{"compound": "berthierite (FeSb2S4)", "space_group": "Pnma", "method": "r2SCAN meta-GGA", "average volume per atom [Å3/atom]": 22, "experiment": "volume 21.65 Å³/atom (diffraction)"}
{"compound": "Sn₄La₃", "space_group": "Cmcm", "method": "r²SCAN+rVV10", "average volume per atom [Å3/atom]": 31}
{"compound": "V₂CdO₆", "space_group": "Pbcn", "method": "r2SCAN meta-GGA", "average volume per atom [Å3/atom]": 11, "experiment": "V2CdO6 (C2/m): volume 12.01 Å³/atom (diffraction)"}
{"compound": "Zr4GaN2", "space_group": "Cmcm", "method": "r2SCAN meta-GGA", "average volume per atom [Å3/atom]": 16}
{"compound": "W6Mo", "space_group": "R-3", "method": "r2SCAN meta-GGA", "average volume per atom [Å3/atom]": 16}
{"compound": "Al₄ZnBa₃", "space_group": "Pmmn", "method": "r2SCAN meta-GGA", "average volume per atom [Å3/atom]": 31}
{"compound": "Ge₇Si₂₅", "space_group": "P1", "method": "r2SCAN meta-GGA", "average volume per atom [Å3/atom]": 21}
{"compound": "SnHgS₃", "space_group": "P2₁/m", "method": "r²SCAN+rVV10", "average volume per atom [Å3/atom]": 24}
{"compound": "Au₂PtMgO₄", "space_group": "C2/m", "method": "HSE06 hybrid DFT", "average volume per atom [Å3/atom]": 13}
{"compound": "ZnCa₄O₅", "space_group": "I4", "method": "r2SCAN meta-GGA", "average volume per atom [Å3/atom]": 13}
{"compound": "Ba₃As₂P", "space_group": "P-62m", "method": "r2SCAN meta-GGA", "average volume per atom [Å3/atom]": 35}
{"compound": "RuTiSi", "space_group": "Pnma", "method": "r²SCAN+rVV10", "average volume per atom [Å3/atom]": 14, "experiment": "RuTiSi (Ima2): volume 14.16 Å³/atom (diffraction)"}
{"compound": "AlW", "space_group": "P4/nmm", "method": "r2SCAN meta-GGA", "average volume per atom [Å3/atom]": 15}
{"compound": "AgZn2GaSe4", "space_group": "I-42m", "method": "r²SCANh", "average volume per atom [Å3/atom]": 24}
{"compound": "BaSbSe₂F", "space_group": "P4/nmm", "method": "optB86b-vdW", "average volume per atom [Å3/atom]": 26, "experiment": "BaSbSe2F (P-1): volume 26.88 Å³/atom (293 K, diffraction)"}
{"compound": "SnY₂Sb", "space_group": "Cmcm", "method": "r²SCAN+rVV10", "average volume per atom [Å3/atom]": 28}